First-principles data

formula & symmetry & case & theory & remark & result & experiment \\
\hline
Ti2MnLaO6 & P42/nmc, #137 & - & r2SCAN & - & bulk elastic modulus 202 GPa & - \\
Al2Ag2Pd2Ni & I4/mmm, #139 & - & r2SCAN & - & ΔEf -0.55 eV per atom & - \\
W2Ti21O48 & Pmm2, #25 & - & r2SCAN+U & - & bulk elastic modulus 207 GPa & - \\
La4PtGa3 & Pmm2 & - & r2SCAN+rVV10 & - & ΔEf -0.79 eV per atom & - \\
Zr2ZnCdN4 & P3m1, #156 & - & HSE06 & - & computed energy band gap 2.87 eV & - \\
CsNb4O10 & C2/m & - & r2SCAN & - & shear modulus μ 28 GPa; modulus of elasticity in tension 71 GPa & - \\
Hf3ScC4 & P21/m, #11 & - & r2SCAN & - & computed energy band gap 0.00 eV & - \\
(011)-oriented Ta4Al4NdCa7O24 surface & P1, #1 & - & r2SCAN+U & - & specific surface energy 1.38 J m⁻² & - \\
(120)-oriented PtNiW surface & Ama2, #40 & spin-unpolarized & r2SCAN & - & specific surface energy 2.65 J m⁻² & - \\
AlTa7C8 & Fm-3m, #225 & - & r2SCAN & - & ΔEf -0.57 eV per atom & - \\
SnS & P63mc, #186 & - & G0W0 with spin-orbit coupling & - & computed energy band gap 0.68 eV & SnS (Pnma): band gap = 1.01 eV (powder, diffuse reflectance spectroscopy) \\
W3Al2N6 & P63/mcm, #193 & - & DD-RSH-CAM with spin-orbit coupling & - & computed energy band gap 0.83 eV & - \\
(120)-oriented orthorhombic ZnSiN2 surface & Pna21, #33 & - & r2SCAN+rVV10 & - & specific surface energy 2.47 J m⁻² & - \\
Au3Ti4N2 & P63/mmc, #194 & - & r2SCAN & - & ΔEf -1.10 eV per atom & - \\
(0001)-oriented InPd2Li2 surface & R-3m, #166 & - & RPBE & relaxed again to a volume 8% larger than its try's & O adsorption energy (RPBE) -0.03 eV; CO adsorption energy using the revised PBE functional of Hammer, Hansen and Nørskov -0.97 eV; RPBE adsorption energy difference ΔE_O − ΔE_CO 0.93 eV & - \\
Rh3LiO6 & Pnma, #62 & - & r2SCAN & - & shear modulus μ 72 GPa; modulus of elasticity in tension 189 GPa & - \\
Al3Y4Sr4Ba4SiO17N2F & Cm, #8 & site: Y2 & r2SCAN+U, at the ground state's structure & - & Ce(III) 5d level depth below EC (est.) 0.78 eV & - \\
ZnMgTe2 & I-42d, #122 & - & the study of doping limits (r2SCAN+rVV10, against HSE06's band edges) & - & E_pin(p-type) − E_VBM -0.07 eV; depth of the n-type pinning level below the bottom of the conduction band 0.51 eV; higher of the two doping limits, each measured into the gap from its band edge 0.51 eV & - \\
LiBC & P-6m2, #187 & - & r2SCAN+rVV10 & - & shear modulus μ 128 GPa; modulus of elasticity in tension 302 GPa & - \\
Ti2HfC2 & R-3m, #166 & dilute Cu impurity & r2SCAN & - & solution energy of Cu 0.73 eV; heat of solution of copper at its solubility limit 1.12 eV; Cu impurity relaxation volume Ω_rel 8.5 Å^3; excess of the dissolution enthalpy at saturation over its element-referenced value 0.39 eV & - \\
FeCo2N3 & Imm2, #44 & - & r2SCAN & - & theoretical density 6.33 g/cm3; energy relative to the most stable decomposition products 128 meV/atom; cohesive energy of the solid 4.70 eV per atom; density of states at the Fermi level 0.43 per eV per atom & - \\
ReV2B2 & Pmmn, #59 & - & r2SCAN & - & average volume per atom 10.1 A^3/atom & - \\
Zr3SiS4 & R-3m, #166 & - & r2SCAN & - & average volume per atom 22.9 A^3/atom & - \\
Al4CdAs2Se4 & C222, #21 & substitutional Be on the Al site (Be_Al) & the study of a defect (r2SCAN+rVV10, against HSE06's band edges) & - & ΔEf of the defect at midgap under optimal growth conditions for its formation 0.67 eV & - \\